{"compound": "GaVCSi", "space_group": "P3m1", "method": "revTPSS", "DOS near EF (about ±0.2 eV) [states/eV per atom]": 0.579, "mean Fermi speed [10⁵ m/s]": 2.950, "spin polarization near the Fermi level [%]": 42.49, "largest atomic spin magnetic moment [μB]": 0.492}
{"compound": "Eu2NdCd11", "space_group": "Immm", "method": "PBE+U", "remark": "4f levels left out", "calculated E_CBM − E_VBM over the mesh k-points only (may exceed the true Eg, taken as 0 if below 0.1 eV) [eV]": 0.00}
{"compound": "Ga2TeSe", "space_group": "P6_3mc", "system": "-3% (0001) biaxial strain", "method": "PET-MAD-S 1.6+D3(BJ) (machine-learned potential)", "E(ε) − E(0) [meV atom⁻¹]": 16.70, "mean in-plane stress σ∥ (positive = tensile) [GPa]": -3.436}
{"compound": "TiWS3Se", "space_group": "P3m1", "method": "LDA", "remark": "doubtful: it includes the strain energy of another functional's geometry", "heat of formation [eV atom⁻¹]": -1.19}
{"compound": "WHf2SiO8", "space_group": "P3m1", "system": "pressurized to 4 GPa", "method": "PBEsol", "volumetric strain [%]": -3.908}
{"compound": "Cd2Zn2Se3Te", "space_group": "Pmm2", "system": "+1.2% shear, axes [001] and [010]", "method": "PBE", "remark": "without LO-TO splitting", "top zone-centre optical mode [cm-1]": 194}
{"compound": "OsTeSe", "space_group": "Pmn2_1", "method": "MACE-MPA-0 (machine-learned potential)", "B0 [GPa]": 150}
{"compound": "BN", "space_group": "F-43m", "method": "LDA", "calculated bandgap [eV]": 4.44, "expt.": "band gap 6.36 eV (zincblende, 298 K)"}
{"compound": "InGa3N4", "space_group": "P3m1", "method": "HSE06", "calculated bandgap [eV]": 1.89, "expt.": "InGa3N4 (alloy, P63mc): band gap 2.55 eV (film, 105 nm, 295 K, optical transmission)"}
{"compound": "Pb2ZrTaO6", "space_group": "Fm-3m", "method": "LDA", "remark": "doubtful: it includes the strain energy of another functional's geometry", "heat of formation [eV atom⁻¹]": -2.66}
{"compound": "Pt2Cu3", "space_group": "P-3m1", "system": "with the lattice vectors of Pt2Al3", "method": "WC", "remark": "doubtful", "DOS near EF (about ±0.2 eV) [states/eV per atom]": 0.785}
{"compound": "Sr2ScNbO6", "space_group": "P4/mmm", "method": "MACE-MPA-0 (machine-learned potential)", "Hill shear modulus [GPa]": 84.19, "polycrystalline Young's modulus (Hill) [GPa]": 212.1, "elastic constant C11 [GPa]": 305.9, "elastic constant C12 [GPa]": 74.44, "elastic constant C13 [GPa]": 74.51, "elastic constant C33 [GPa]": 268.1}
{"compound": "wurtzite indium(III) arsenide", "space_group": "P6_3mc", "method": "B3PW91", "calculated bandgap [eV]": 0.53, "expt.": "InAs (wurtzite, P63mc): band gap 0.48 eV (nanostructure, 10 K, polarized photocurrent spectroscopy)"}
{"compound": "B2 IrAl", "space_group": "Pm-3m", "system": "-2% [111] uniaxial strain", "method": "LDA", "lowest q = 0 optical phonon frequency ν_opt (minus sign if imaginary) [cm-1]": 287.7}
{"compound": "TaNiSi", "space_group": "F-43m", "method": "PBEsol", "elastic constant C44 [GPa]": 80.58, "Drude plasma energy ħω_p averaged over directions [eV]": 4.727, "direction-averaged ρλ [10⁻¹⁶ Ω m²]": 9.179, "Poisson's ratio (Hill)": 0.328, "longitudinal wave speed cL in a polycrystal [km s⁻¹]": 5.531, "transverse sound velocity vt of the polycrystalline aggregate [km s⁻¹]": 2.800}
{"compound": "NaSnS2", "space_group": "Imma", "method": "PBEsol", "DOS near EF (about ±0.4 eV) [states/eV per atom]": 0.261, "relative energy vs. R-3m ordering [meV atom⁻¹]": -8.773}
{"compound": "Ti3VSi4", "space_group": "Pmmm", "system": "+2.4% uniaxial strain along [100]", "method": "PBEsol", "volume per atom [Å3/atom]": 13.8}
{"compound": "hcp aluminum", "system": "-1% (0001) biaxial strain", "method": "rVV10", "lowest q = 0 optical phonon frequency ν_opt (minus sign if imaginary) [cm-1]": 132.7}
{"compound": "Hf3GeO8", "space_group": "P-4m2", "method": "r2SCAN", "hole effective mass (harmonic mean over directions) [m_e]": 1.421}
{"compound": "AlB2N3", "space_group": "C2/m", "system": "pressurized to 0.5 GPa", "method": "HSE06@PBE", "calculated smallest direct gap [eV]": 4.484}
{"compound": "Ti3Pt3Ge2Si", "space_group": "C222", "method": "r2SCAN", "remark": "doubtful: it includes the strain energy of another functional's geometry", "relative energy vs. I-4m2 ordering [meV atom⁻¹]": -0.736}
{"compound": "ZrPd2NiGe4", "space_group": "Pm", "method": "RPBE", "remark": "doubtful: it includes the strain energy of another functional's geometry", "heat of formation [eV atom⁻¹]": -0.30}
{"compound": "yttrium oxyorthogermanate (Y2GeO5)", "space_group": "C2/c", "system": "+1.6% (001) biaxial strain", "method": "HSE06@PBE", "calculated smallest direct gap [eV]": 5.644}
{"compound": "CuPt-ordered InGaAs2", "system": "(0001) in-plane biaxial strain of -1.5%, no out-of-plane cell relaxation", "method": "PBEsol", "calculated bandgap [eV]": 0.00, "expt.": "unstrained Ga0.5In0.5As (alloy, F-43m): band gap 0.75 eV"}
{"compound": "Al2B3N4P", "space_group": "Cm", "system": "pressurized to 3 GPa", "method": "rev-vdW-DF2", "volume per atom [Å3/atom]": 10.7}
{"compound": "Sr2MgIrO6", "space_group": "Fm-3m", "method": "PBE", "remark": "not the ground state", "magnetic moment [μB per atom]": 0.19}
{"compound": "AlB2N2P", "space_group": "P3m1", "method": "MACE-MPA-0 (machine-learned potential)", "lowest q = 0 optical phonon frequency ν_opt (minus sign if imaginary) [cm-1]": 182.2}
{"compound": "SnSiGe2", "space_group": "P-4m2", "system": "+1.2% uniaxial strain along [001]", "method": "WC", "E(ε) − E(0) [meV atom⁻¹]": 0.792, "stress along the uniaxial loading direction (positive for tension) [GPa]": 0.835}
{"compound": "HfSnO4", "space_group": "P-4m2", "method": "optB88-vdW", "remark": "without LO-TO splitting", "top zone-centre optical mode [cm-1]": 663}
{"compound": "SrMnF4", "space_group": "I4/mcm", "method": "CHGNet 0.3.0 (machine-learned potential)", "remark": "doubtful: the cell is unstable against strain in DFT", "B0 [GPa]": 61}
{"compound": "Pb4SnSe5", "space_group": "I4/mmm", "system": "+2% (001) biaxial strain", "method": "LAK", "calculated bandgap [eV]": 0.81}
{"compound": "NbMoN2", "space_group": "Pmm2", "method": "PBE", "DOS near EF (about ±0.2 eV) [states/eV per atom]": 0.410, "mean Fermi speed [10⁵ m/s]": 4.400}